Simulation summary

SCAN+rVV10 predicts that tetragonal Fe-Mn compound Fe5Mn3 [I4/mmm] (remark: doubtful) has a magnetic moment per atom of 1.91 μB per atom.
MGGAC predicts that tetragonal Na3CrO4 (sodium chromium oxide) [I-42m] has a magnetic moment per atom of 0.12 μB per atom.
DFT (LDA) gives tetragonal Sc-Ru-Co compound Sc4RuCo [P4/mmm] (under biaxial strain of +1.5% in the (001) plane) a magnetic moment per atom of 0.00 μB per atom.
mTASK predicts that hexagonal V3Se4Te2 [P-6m2] has a magnetic moment per atom of 0.36 μB per atom.
DFT-PBEsol predicts that a nanosheet of VBr3 (vanadium bromide) (same cell size and shape as VCl3) has a magnetic moment per atom of 0.50 μB per atom.
DFT-PBEsol gives tetragonal ZrVNi2Ge4 (zirconium vanadium nickel germanide) [P4mm] (same cell size and shape as ZrTiNi2Ge4) a magnetic moment per atom of 0.12 μB per atom.
MN15-L predicts that tetragonal Fe-Mn compound Fe3Mn2 [I4/mmm] has a magnetic moment per atom of 2.97 μB per atom.
PBEsol+SOC gives C7H7Cl2CuN7 [P-1] (at 1.5 GPa) a magnetic moment per atom of 0.04 μB per atom.
DFT (r2SCAN) predicts that orthorhombic YMnFeSi2 (yttrium manganese iron silicide) [F222] (F222-ordered) has a magnetic moment per atom of 0.64 μB per atom.
MS-B86bl predicts that orthorhombic CrTi2CN2 [Fmm2] (at 12 gigapascals) has a magnetic moment per atom of 0.00 μB per atom.
PBEsol+SOC predicts that UAs2 [Pnma] has a magnetic moment per atom of 0.53 μB per atom.
WC gives orthorhombic Co-Pt compound Co2Pt [Cmcm] (spin spiral with a rotation angle of 90°) a magnetic moment per atom of 0.00 μB per atom.
r²SCAN+rVV10 predicts that triclinic MnC18N5H16O4 [P-1] (+4.5% uniaxial deformation along [001], cell otherwise fixed) has a magnetic moment per atom of 0.09 μB per atom.
PBEsol+SOC gives UBi [Pm-3m] a magnetic moment per atom of 1.34 μB per atom.
DFT-PBEsol gives monoclinic Mn-Fe-Pt compound MnFe4Pt3 [Pm] a magnetic moment per atom of 0.00 μB per atom.
r²SCAN+SOC predicts that cubic Ti-Fe compound TiFe3 [Pm-3m] (remark: doubtful) has a magnetic moment per atom of 1.43 μB per atom.
In experiments on MnAlGe (P4/nmm), the net moment is 0.567 μB/atom (extrapolated to 0 K, by magnetisation measurements, on a single crystal). DFT (LDA) gives Cu2Sb-type MnAlGe [P4/nmm] (-0.5% uniaxial strain along [100]) a magnetic moment per atom of 0.66 μB per atom.
LAK predicts that CsRb2MnO4 [I-42m] (at 0.5 GPa) has a magnetic moment per atom of 0.25 μB per atom.
DSH predicts that tetragonal Rb2MgMnF6 (rubidium magnesium manganese fluoride) [P4/mmm] (under biaxial strain of +1% in the (001) plane) (remark: not the ground state) has a magnetic moment per atom of 0.50 μB per atom.
DFT-PBEsol gives orthorhombic CoFeCrYC [Pmmm] ((001) plane strained biaxially by -4.5%, remaining dimensions unchanged) a magnetic moment per atom of 0.27 μB per atom.
AM05 predicts that tetragonal La2CrAlO6 (lanthanum chromium aluminum oxide) [P4/mmm] (same cell size and shape as Ac2CrAlO6) has a magnetic moment per atom of 0.30 μB per atom.
mTASK predicts that alpha-O [C2/m] (at 1.5 GPa) has a magnetic moment per atom of 1.00 μB per atom.
DFT (r2SCAN) predicts that cubic MoMnIrGe (molybdenum manganese iridium germanide) [F-43m] ([001] axis strained uniaxially by -1%) (remark: doubtful) has a magnetic moment per atom of 0.52 μB per atom.
DFT (r2SCAN) gives FeCo3Si2 [C2/m] (C2/m order with 41% unlike pairs) a magnetic moment per atom of 0.94 μB per atom.
DFT (r2SCAN) gives MnFe2 [Fmmm] (-0.8% biaxial strain in the (001) plane) a magnetic moment per atom of 1.79 μB per atom.
hybrid DFT (HSE06) gives orthorhombic NbV2CrN4 (niobium vanadium chromium nitride) [Cmmm] a magnetic moment per atom of 0.73 μB per atom.
DFT (r2SCAN) gives trigonal ordered MoReS1.5Te2.5 [P3m1] (at 2 gigapascals) a magnetic moment per atom of 0.10 μB per atom.
HSE12s gives monoclinic Mg5MnS6 (magnesium manganese sulfide) [C2/m] a magnetic moment per atom of 0.42 μB per atom.
rMS-RPBEl predicts that CeGa [Cmcm] (-2% biaxial strain in the (001) plane) has a magnetic moment per atom of 0.54 μB per atom.
hybrid DFT (HSE06) gives tetragonal MnBa2SeO6 [P4/mmm] (same cell size and shape as Ba2MnTeO6) a magnetic moment per atom of 0.36 μB per atom.
hybrid DFT (HSE06) predicts that orthorhombic BaCoO2 (barium cobalt oxide) [Cmme] (under biaxial strain of +1.5% in the (010) plane) has a magnetic moment per atom of 0.00 μB per atom.
hybrid DFT (HSE06) predicts that monoclinic MnCu2GeS2Te2 [C2] has a magnetic moment per atom of 0.62 μB per atom.